In experiments on CuAl (C2/m), the volume is 14.03 Å³/atom (diffraction).
Q: What does r²SCAN-L give for CuAl (P6/mmm, hexagonal)?
A: The average volume per atom is 15 Å³/atom.

Task: estimate the PBEsol result for Li2CaMgBr5Cl (P1, triclinic).
Answer: average volume per atom 25 Å³/atom

Task: estimate the MACE-MPA-0 (machine-learned potential) result for CsInSe2 (I-4m2).
Answer: average volume per atom 35 Å³/atom

Q: What does MS-B86bl give for GeSiCSn (P3m1) (at 15 GPa)?
A: The average volume per atom is 17 Å³/atom.

Task: estimate the HSE06 result for Pt2Cu (P63/mmc, hexagonal).
Answer: average volume per atom 14 Å³/atom

Q: What does r²SCAN give for InGa2Al3Sb6 (P3m1)?
A: The average volume per atom is 30 Å³/atom.

Task: estimate the r²SCAN+rVV10 result for BaSrCu3O5 (Amm2, orthorhombic).
Answer: average volume per atom 14 Å³/atom

Task: estimate the optB88-vdW result for Y4AlGaN6 (C2/m, monoclinic).
Answer: average volume per atom 13 Å³/atom

Q: What does PBEsol give for Pb4SeTe3 (P4/mmm, tetragonal) (biaxially strained by +3% in the (110) plane)?
A: The average volume per atom is 34 Å³/atom.

When unstrained PdCu4 (P42/m) is measured, the volume is 12.44 Å³/atom (diffraction).
Task: estimate the MACE-MPA-0 (machine-learned potential) result for PdCu4 (I4/m) (+0.75% uniaxial strain along [001]).
Answer: average volume per atom 13 Å³/atom

Task: estimate the PBEsol result for Ga2AlN2P (Cm, monoclinic).
Answer: average volume per atom 14 Å³/atom

Q: What does PET-OMAD-S (machine-learned potential) give for Sr2RuGa (R3m, rhombohedral) (pressurized to 3 GPa)?
A: The average volume per atom is 29 Å³/atom.

Task: estimate the PBEsol result for AlNbO4 (Cmmm, orthorhombic) (-3% uniaxial deformation along [100]).
Answer: average volume per atom 10 Å³/atom

Task: estimate the r²SCAN+D4 result for CsCaP (P4/nmm, tetragonal) (biaxially strained by +1% in the (001) plane).
Answer: average volume per atom 35 Å³/atom

Task: estimate the rVV10 result for Sb2SeS3 (Cm, monoclinic).
Answer: average volume per atom 27 Å³/atom

Task: estimate the GAM result for Sr4PtAu (P-1, triclinic).
Answer: average volume per atom 42 Å³/atom

Task: estimate the LDA result for Cd2Sn2As2BiSb (C2, monoclinic) (pressurized to 1 GPa).
Answer: average volume per atom 30 Å³/atom

Q: What does LDA give for CsZnScF6 (P312, trigonal)?
A: The average volume per atom is 18 Å³/atom.

Q: What does OFR2 give for B8 BeTe?
A: The average volume per atom is 19 Å³/atom.

Q: What does PBEsol give for Rh5Ni (P4/mmm, tetragonal) (pressurized to 4 GPa)?
A: The average volume per atom is 13 Å³/atom.

Task: estimate the PET-MAD-S 1.6 (machine-learned potential) result for BaAgZnAl2 (Imm2, orthorhombic).
Answer: average volume per atom 23 Å³/atom

Task: estimate the r²SCAN result for SrP3 (C2/m).
Answer: average volume per atom 23 Å³/atom

Task: estimate the r²SCAN result for BaCaIr2Ge6 (Amm2).
Answer: average volume per atom 20 Å³/atom

Q: What does SevenNet-l3i5 (machine-learned potential) give for YSc2GaC (P4/mmm)?
A: The average volume per atom is 20 Å³/atom.